Calculated properties

formula	symmetry	case	method	remark	result	experiment
Fe2Si3	P-3m1	dilute Al solute	r2SCAN meta-GGA	-	dilute heat of solution of Al -0.36 eV; solution energy of Al referenced to its chemical potential at saturation 0.26 eV; V(cell with one Al solute) − V(pristine cell) 3.2 Å3	-
InYTe2	R3m	-	r2SCAN+rVV10	-	E_form -1.1 eV per atom	-
Zn2CdSe3	Cc	-	HSE06+D3	-	E_form -0.8 eV per atom	-
ZnCd4S5	R3m	-	a search for surface states (r2SCAN+rVV10)	-	theoretical E_g(surface, semilocal) 1.59 eV	-
DyTlTe4	P4/nbm	-	r2SCAN meta-GGA	4f moments left out	magnetic moment per atom 0.0 μB/atom	-
Zr11Sc	P6/mmm	-	r2SCAN meta-GGA	-	mass per unit volume 6.20 g cm⁻³; energy above the lowest-energy combination of other phases 60 meV per atom; cohesive energy E_c 5.51 eV per atom; DOS at E_F 0.87 per eV per atom	-
KPb2(CO3)2F	P63/mmc	-	r2SCAN+rVV10	-	cell volume per atom 14 Å3/atom	volume = 14.12 Å³/atom (296 K, diffraction)
Sn2Cd2Sb3As	C2	-	r2SCAN meta-GGA	-	G 21 GPa; Young modulus 55 GPa	-